Calculated properties

crystal, system, experimental value, functional, volume per atom [Å³/atom]
titanium nitride (TiN), -2% (110) biaxial strain, unstrained TiN (Fm-3m): volume 9.51 Å³/atom (diffraction), PET-MAD-S 1.6 (machine-learned potential), 9.3